When TaHfLuO₆ in #33 is calculated with HSE, the net magnetization is 0.00 μB/atom.
We ran r2SCAN+rVV10 on AuCu₃I₄ in #215 and found that its net magnetization is 0.00 μB/atom.
We ran r2SCANh on Bi₂Sr₅Te₂ in #146 and found that its calculated smallest direct gap is 2.11 eV, its calculated E_gap with SO coupling is 1.66 eV, its density is 5.46 g/cm^3 and its E_hull (compound itself excluded from the hull) is 38 meV atom⁻¹.
We ran GGA-PBEsol on Ba₇Cs₃N in #127 and found that its net magnetization is 0.00 μB/atom.
When Ti₃C₂Bi₂ in #164 (non-spin-polarized) is calculated with r2SCAN+rVV10, the formation energy per atom is -0.70 eV atom⁻¹.
When the (0001) facet of NiGeO₃ in #148 is calculated with r²SCAN, the VBM depth below vacuum is 5.34 eV.
When MgGaBr3 in Pnma is calculated with r²SCAN, the shear modulus μ is 8 GPa and the tensile modulus is 20 GPa.
We ran r²SCAN on the (101̄0) facet of Th₂La₃Si₃C in #193 and found that its specific surface energy is 1.10 J/m2.
When HfGaSe₃ in #160 is calculated with r2SCAN+rVV10, the volume per atom is 24.9 Å³ per atom.
When HgW₇TeSe in #129 is calculated with r2SCAN+rVV10, the density is 15.03 g/cm^3, the E_hull (compound itself excluded from the hull) is 214 meV atom⁻¹, the E_coh is 6.38 eV atom⁻¹ and the density of states at the Fermi energy is 0.36 per eV per atom.
We ran r2SCAN+rVV10 on GeSi₈C₉ in #119 and found that its density is 3.57 g/cm^3, its E_hull (compound itself excluded from the hull) is 40 meV atom⁻¹ and its E_coh is 6.47 eV atom⁻¹.
When Sr3HfO5 in P4/mbm is calculated with r2SCAN+rVV10, the calculated bandgap is 4.10 eV.
We ran r2SCAN+rVV10 on the (010) facet of Y₂Sc₂O₆H₂Se in #65 (remark: the crystal distorts in a learned potential) and found that its electron affinity (semilocal DFT) is 0.91 eV and its semilocal ionisation potential IP = E_vac − E_V is 3.05 eV.
When CrGa₃O₆ in #38 is calculated with r2SCAN+U, the bulk modulus B is 180 GPa.
When Sc₂₁RbSe₃₀ in #12 is calculated with r²SCAN, the shear modulus μ is 16 GPa and the tensile modulus is 41 GPa.
When Ge₃Te₄ in #166 is calculated with r2SCAN+rVV10, the shear modulus μ is 7 GPa and the tensile modulus is 19 GPa.
We ran r2SCAN+rVV10 on the (111) facet of BeMgF₄ in #63 and found that its specific surface energy is 0.74 J/m2.
We ran HSE on Pb15GdAsS15 in R-3m and found that its calculated bandgap is 0.61 eV.
When Fe₁₆ZrHf₃Sc₄ in #215 is calculated with r²SCAN, the bulk modulus B is 136 GPa.
We ran r2SCAN+rVV10 on AgLaCa₂AsBr₅ in #164 and found that its density is 4.33 g/cm^3, its E_hull (compound itself excluded from the hull) is 31 meV atom⁻¹ and its E_coh is 4.14 eV atom⁻¹.
We ran r²SCAN on Ag₂Li₇As₃ in #9 and found that its calculated bandgap is 0.99 eV.
We ran r2SCAN+rVV10 on the (100) facet of wurtzite-derived zinc silicon nitride and found that its specific surface energy is 2.38 J/m2.
We ran r²SCAN on ThSi₂N₄ in #62 and found that its density is 7.73 g/cm^3, its E_hull (compound itself excluded from the hull) is 478 meV atom⁻¹ and its E_coh is 5.90 eV atom⁻¹.
When InGaAs2 in P-42c is calculated with r²SCAN, the density is 5.45 g/cm^3, the E_hull (compound itself excluded from the hull) is 17 meV atom⁻¹ and the E_coh is 3.15 eV atom⁻¹.
When KGe₂As₃O₁₂ in #148 is calculated with GGA-PBEsol, the calculated bandgap is 2.76 eV.
We ran r²SCAN on the (011̄2) facet of La₄O₅Te in #164 and found that its specific surface energy is 0.54 J/m2.
When Na2CaCl4 in Pbam is calculated with r²SCAN, the net magnetization is 0.00 μB/atom.
We ran HSE on alpha-tellurium dioxide and found that its calculated smallest direct gap is 4.22 eV and its calculated E_gap with SO coupling is 4.06 eV. When it is measured, the smallest direct gap is 3.79 eV (alpha-TeO2 (paratellurite), powder, diffuse reflectance spectroscopy) and the optical gap is 3.5 eV.
When the (0001) facet of PbNb₁₂MgSi₄C₆ in #174 is calculated with r²SCAN, the specific surface energy is 1.55 J/m2.
We ran HSE on Al₂InN₃ in #9 and found that its calculated smallest direct gap is 3.28 eV and its calculated E_gap with SO coupling is 3.22 eV.
When MoSeS in Pnnm is calculated with HSE, the calculated smallest direct gap is 1.92 eV and the calculated E_gap with SO coupling is 1.55 eV. Experimentally, MoSeS (Janus 1H monolayer, P3m1) has an optical gap of 1.75 eV (monolayer, 77 K, photoluminescence).
When the (010) facet of Sn₅In₂Zn₅N₁₂ in #8 is calculated with r2SCAN+rVV10, the electron work function is 4.90 eV.